Simulation summary

## AsGdOZn (P4/nmm), (100) slab, slab thickness = 7.9 Å
PBEsol results
E_vac − E_VBM: 3.69 eV

## YCu4Ga6 (P-6m2), Ge substituting for Ga (12-fold site), 1 in 18
HSE12s results
density of electronic states g(E) within roughly 0.4 eV on either side of the Fermi level: 0.283 states/eV per atom

## Au7In6Sb2 (P-3m1), neutral In vacancy (site 3 of 3), 45-atom cell
r²SCAN results
avg. 1NN radial relaxation around the defect (+ outward, − inward): -0.102 Å
displacement d_max of the most displaced host atom: 0.349 Å

## magnesium germanium nitride (MgGeN2) (I-42d), As substitutional on N, substituted fraction x = 1/20
r²SCAN results
computed largest energy gap near the Fermi level: 2.287 eV
computed ε(lowest unoccupied) − ε(highest occupied): 2.287 eV
experiment: MgGeN2 (Pna21): band gap 4.28 eV (film, optical transmittance)

## CaRhAl5 (P4/mmm), Na substituting for Ca, 1 in 4
r²SCAN results
remark: doubtful
density of electronic states g(E) within roughly 0.4 eV on either side of the Fermi level: 0.345 states/eV per atom

## B2Mo3 (P4/mbm), Y substitutional on Mo (12-fold site), Y doping level: 16.7%
r2SCAN+SOC results
density of electronic states g(E) within roughly 0.4 eV on either side of the Fermi level: 0.473 states/eV per atom

## Ta4NbCN4 (P3m1), neutral Ta-on-Nb antisite, 40-atom cell
HSE06 results
density of electronic states g(E) within roughly 0.4 eV on either side of the Fermi level: 0.237 states/eV per atom

## NaP2S6Sc (Fdd2), Ge substitutional on P, Ge doping level: 12.5%
r²SCAN results
unit cell dimension a: 8.238 Å
cell length b: 11.33 Å
c lattice constant: 21.88 Å
⟨d_NN⟩ (dopant site, 4-fold coordination): 2.249 Å
relative change in volume per atom: 0.617 %

## Pt3Si2Sr (P6_3/mmc), neutral Si-on-Pt antisite (12-fold site), supercell size: 36 atoms, reference: pure elements
MS-PBEl results
remark: doubtful: it includes the strain energy of another functional's geometry
defect formation energy: 1.37 eV

## GeLi2RaTe4 (I-42m)
PET-MAD-S 1.6 (machine-learned potential) results
shear modulus (VRH average): 10.68 GPa
E_VRH: 28.03 GPa
C11: 44.50 GPa
C12: 21.65 GPa
C13: 18.07 GPa
C33: 27.76 GPa

## CuFe3Sb4Te4 (Pm)
PBEsol results
remark: not the ground state
ΔE_mix vs. Pnma CuSbTe and Pnma FeSbTe: 0.677 meV per atom
Poisson's ratio (Hill): 0.371
polycrystalline longitudinal elastic wave velocity v_l: 3.116 km/s
polycrystalline shear wave velocity: 1.410 km/s
Debye temperature (elastic): 157.1 K

## BaV2P4O14 (P-1), Ti substituting for V, 1 in 4
PBEsol results
substitutional energy: -1.95 eV

## IrLaOSb (P4/nmm), neutral Ir-on-La antisite, calculated in a cell of 32 atoms
r²SCAN results
density of electronic states g(E) within roughly 0.4 eV on either side of the Fermi level: 0.255 states/eV per atom

## indium sulphide (In2S3) (Cm), neutral H in an interstitial position, calculated in a cell of 35 atoms
HSE06 results
computed largest energy gap near the Fermi level: 1.821 eV
computed ε(lowest unoccupied) − ε(highest occupied): 0.000 eV
experiment: undoped In2S3 (beta, tetragonal, I41/amd): band gap 2.0 eV (single crystal, optical absorption)

## Br6GeTlY (P312), (11-20) slab, slab thickness = 10.8 Å
HSE06 results
computed direct band gap: 4.099 eV

## nickel(II) orthosilicate (Ni2SiO4) (Fd-3m), C substitutional on O, C doping level: 12.5%
PBEsol results
remark: doubtful: the moment doesn't fit the electron count, so bands are partly filled on this k-mesh
net spin magnetization integrated over the cell: 5.093 μ_B
largest local magnetic moment (spin contribution): 1.578 μ_B

## AsIn4Sb3 (C2/m), (010) slab, slab thickness = 8.3 Å
r2SCAN+D3(BJ)-ATM results
remark: doubtful: it includes the strain energy of another functional's geometry
surface energy σ: 0.57 J/m^2

## Ag3Cu (P6_3/mmc)
r²SCAN results
density of electronic states g(E) within roughly 0.2 eV on either side of the Fermi level: 0.292 states/eV per atom

## Ni2Se3Te (C2/m)
rev-vdW-DF2 results
atomic volume: 19.1 Å3/atom

## Cu7LaO12 (Im-3), neutral vacancy on the O sublattice, supercell size: 40 atoms, reference: pure elements
HSE06 results
remark: doubtful: it includes the strain energy of another functional's geometry
defect formation energy: -0.31 eV

## hafnium mononitride (HfN) (P6_3/mmc), neutral vacancy on the Hf sublattice, calculated in a cell of 36 atoms
HSE06 results
density of electronic states g(E) within roughly 0.4 eV on either side of the Fermi level: 0.190 states/eV per atom

## AuPd5Sr8 (I-4), neutral Au-on-Pd antisite (site 2 of 2), supercell size: 28 atoms, reference: pure elements
HSE06 results
remark: doubtful: it includes the strain energy of another functional's geometry
defect formation energy: 0.06 eV

## Cs2PbPdCl6 (Fm-3m), neutral Pb-on-Pd antisite, 40-atom cell
SG4 results
density of electronic states g(E) within roughly 0.4 eV on either side of the Fermi level: 0.279 states/eV per atom

## BiIn2Ni8 (P4/mmm), neutral vacancy on the Ni sublattice (site 3 of 3), calculated in a cell of 44 atoms
r²SCAN results
density of electronic states g(E) within roughly 0.4 eV on either side of the Fermi level: 0.936 states/eV per atom

## S4ScY4 (I4/m), In substitutional on Sc, substituted fraction x = 1/4
r²SCAN results
unit cell dimension a: 8.595 Å
c lattice constant: 5.479 Å
⟨d_NN⟩ (dopant site, 4-fold coordination): 2.884 Å
relative change in volume per atom: 1.714 %

## ZrIr2In (P4/mmm), neutral Zr vacancy, 32-atom cell, from the pure elements
r2SCAN+SOC results
defect formation energy: 2.82 eV

## MgHf2Ni9 (C2/m)
r²SCAN results
density of electronic states g(E) within roughly 0.4 eV on either side of the Fermi level: 0.877 states/eV per atom
spin polarisation near the Fermi level: -26.42 %
largest local magnetic moment (spin contribution): 0.345 μ_B

## Cd4SeSPo2 (I-4)
HISS+SOC results
computed band gap: 0.48 eV

## Ga2PdSc3, (101) film, ~9 Å slab cut parallel to {310} of the cubic parent structure, with Pb occupying the outermost Ga sites
PBEsol results
vacuum work function: 3.62 eV

## Ca2LiS6Y3 (C2/m)
WC results
remark: doubtful: it includes the strain energy of another functional's geometry
ΔE_mix vs. R-3m CaYS2 and R-3m LiYS2: -6.190 meV per atom

## CoMn4Ni15 (P4/mmm)
HSE06 results
density of electronic states g(E) within roughly 0.4 eV on either side of the Fermi level: 0.275 states/eV per atom
spin polarisation near the Fermi level: -18.32 %
largest local magnetic moment (spin contribution): 3.903 μ_B

## AlInN6Sc4 (Pmm2), C substitutional on N (site 1 of 6), substituted fraction x = 1/24
LDA results
remark: doubtful: the moment doesn't fit the electron count, so bands are partly filled on this k-mesh
net spin magnetization integrated over the cell: 0.654 μ_B
largest local magnetic moment (spin contribution): 0.265 μ_B